Calculated properties

With HSE, we obtain for orthorhombic Cs3Y7Se12 [Pnnm] a theoretical E_g of 2.27 eV.

Calculations on NaInS2 [R-3m] with r2SCAN+rVV10 yield a theoretical E_g of 2.30 eV. In experiments on it, the band gap is 2.3 eV.

Calculations on Ruddlesden–Popper SrGd2Fe2O7 [P42/mnm] with HSE yield a theoretical E_g of 3.85 eV.

Calculations on monoclinic Zn2Mn3O5 [Cm] with r2SCAN+U yield a theoretical E_g of 0.12 eV.

Calculations on tetragonal AgIn5Se8 [P-42m] with HSE yield a theoretical E_g of 1.18 eV. When it is measured, the band gap is 1.1 eV (polycrystal, UV-vis absorption edge).

With GGA-PBE, we obtain for La3Os2Cu2Br2 [P3m1] a theoretical E_g of 0.00 eV.

Calculations on hexagonal Hf5Si3B [P63/mcm] with r²SCAN yield a theoretical E_g of 0.00 eV.

With DD-RSH-CAM with spin-orbit coupling, we obtain for PbSiSe3 [P21/c] a theoretical E_g of 2.23 eV.